{"compound": "TiCu4Te4", "space_group": "I-42m, No. 121", "method": "PET-MAD-S 1.6 (machine-learned potential)", "volume per atom [Å^3/atom]": 23.8}
{"compound": "GaInZn4O7", "space_group": "P6_3/mmc, No. 194", "system": "-2.4% biaxial strain in the (0001) plane", "method": "r2SCAN", "volume per atom [Å^3/atom]": 11.4}
{"compound": "ordered Hg0.5Zn0.5S", "space_group": "Pna2_1, No. 33", "method": "Stillinger-Weber (force field)", "volume per atom [Å^3/atom]": 22.3}
{"compound": "In2GaP2Bi", "space_group": "Cm, No. 8", "method": "PET-OMat-S (machine-learned potential)", "volume per atom [Å^3/atom]": 28.2}
{"compound": "ZnSr", "space_group": "R-3m, No. 166", "method": "HSE06", "volume per atom [Å^3/atom]": 35.7}
{"compound": "GePtO4", "space_group": "I4_1md, No. 109", "method": "LDA", "volume per atom [Å^3/atom]": 9.8}
{"compound": "AcLaLi4K2As4", "space_group": "C2/m, No. 12", "system": "-0.5% biaxial strain in the (001) plane", "method": "r2SCAN", "volume per atom [Å^3/atom]": 25.2}
{"compound": "RuNb", "space_group": "Cmmm, No. 65", "experiment": "RuNb (P4/mmm): volume 15.88 Å³/atom (diffraction)", "method": "HSE06", "volume per atom [Å^3/atom]": 15.5}
{"compound": "Ga3Cd3Sb3SeS2", "space_group": "Cm, No. 8", "method": "BEEF-vdW", "volume per atom [Å^3/atom]": 29.3}
{"compound": "AuSeH", "space_group": "P-1", "method": "SCAN+rVV10", "volume per atom [Å^3/atom]": 20.9}
{"compound": "La2TiNbGe2", "space_group": "P-4m2", "system": "-1% biaxial strain in the (001) plane", "method": "r2SCAN+D3(BJ)+SOC", "volume per atom [Å^3/atom]": 22.8}
{"compound": "BiGaTe2", "space_group": "R-3m, No. 166", "method": "MS2", "volume per atom [Å^3/atom]": 29.3}